First-principles data

Within DFT-r2SCAN, rhombohedral MgPb2Sn2Se5 (space group R3m) is found to have a density ρ of 6.616 g/cc, an average nearest-neighbour interatomic distance of 2.963 Å, a unit-cell edge length a of 4.223 Å, a c-axis lattice parameter of 52.22 Å and a Pb-site bond length averaged over the 6 nearest neighbours of 3.070 Å. Within DFT-r2SCAN, Ba3Sc3Ge2SbO14 (space group P321) is found to have a density ρ of 4.798 g/cc, an average nearest-neighbour interatomic distance of 1.972 Å, a unit-cell edge length a of 8.760 Å, a c-axis lattice parameter of 5.406 Å and a Sc-site bond length averaged over the 4 nearest neighbours of 1.996 Å. Within DFT-PBEsol, Sr3Se2Te (space group P-3m1) is found to have a density ρ of 4.761 g/cc, an average nearest-neighbour interatomic distance of 3.149 Å, a unit-cell edge length a of 4.479 Å, a c-axis lattice parameter of 11.01 Å and a Sr-site bond length averaged over the 6 nearest neighbours of 3.172 Å. Within DFT-r2SCAN, VWIrPt (space group Pmmm) is found to have a density ρ of 17.91 g/cc, an average nearest-neighbour interatomic distance of 2.716 Å, a unit-cell edge length a of 3.817 Å, a length of lattice vector b of 3.866 Å, a c-axis lattice parameter of 3.909 Å and a Pt-site bond length averaged over the 12 nearest neighbours of 2.732 Å. Within DFT-r2SCAN, BaRhIrSi2 (space group I-4m2) is found to have a density ρ of 7.877 g/cc, an average nearest-neighbour interatomic distance of 2.583 Å, a unit-cell edge length a of 4.110 Å, a c-axis lattice parameter of 12.20 Å and a Si-site bond length averaged over the 4 nearest neighbours of 2.363 Å. orthorhombic Sr2ZnO3 (space group Immm) was studied in DFT-HSE06, where its density ρ equals 5.453 g/cc, its average nearest-neighbour interatomic distance equals 2.320 Å, its unit-cell edge length a equals 3.393 Å, its length of lattice vector b equals 5.036 Å, its c-axis lattice parameter equals 10.29 Å and its Sr-site bond length averaged over the 6 nearest neighbours equals 2.512 Å. tetragonal Ga5N4As (space group I-4m2) was studied in DFT-r2SCAN, where its density ρ equals 6.022 g/cc, its average nearest-neighbour interatomic distance equals 2.019 Å, its unit-cell edge length a equals 3.350 Å, its c-axis lattice parameter equals 23.56 Å and its mean radius of the first coordination shell around the gallium site equals 1.984 Å. Within DFT-r2SCAN, trigonal Ti6P (space group P-31m) is found to have a density ρ of 4.273 g/cc, an average nearest-neighbour interatomic distance of 2.358 Å, a unit-cell edge length a of 5.251 Å, a c-axis lattice parameter of 5.178 Å and a P-site bond length averaged over the 6 nearest neighbours of 2.358 Å. Within DFT-r2SCAN, Pb5Si2C (space group Cmm2) is found to have a density ρ of 8.382 g/cc, an average nearest-neighbour interatomic distance of 2.396 Å, a unit-cell edge length a of 7.091 Å, a length of lattice vector b of 10.99 Å, a c-axis lattice parameter of 5.614 Å and a mean radius of the first coordination shell around the lead site of 3.041 Å. Within DFT-r2SCAN, tetragonal Ca4AgZn (space group P4/mmm) is found to have a density ρ of 3.024 g/cc, an average nearest-neighbour interatomic distance of 3.177 Å, a unit-cell edge length a of 3.701 Å, a c-axis lattice parameter of 13.37 Å and an Ag-site bond length averaged over the 8 nearest neighbours of 3.187 Å. TiIr (space group Pm-3m) was studied in DFT-r2SCAN, where its density ρ equals 13.34 g/cc, its average nearest-neighbour interatomic distance equals 2.687 Å, its unit-cell edge length a equals 3.103 Å and its shortest interatomic distance involving Ir equals 2.687 Å. Within DFT-r2SCAN, orthorhombic MgGeN2 is found to have a density ρ of 4.419 g/cc, an average nearest-neighbour interatomic distance of 1.910 Å, a unit-cell edge length a of 5.497 Å, a length of lattice vector b of 6.606 Å, a c-axis lattice parameter of 5.171 Å and an average nearest-neighbor distance around Ge (CN = 4) of 1.865 Å. Experiment gives it a density of 4.41 g/cm³ (X-ray density, X-ray powder diffraction) and a = 5.502, b = 6.625, c = 5.184 Å (293 K, powder XRD, on the paper's own axes).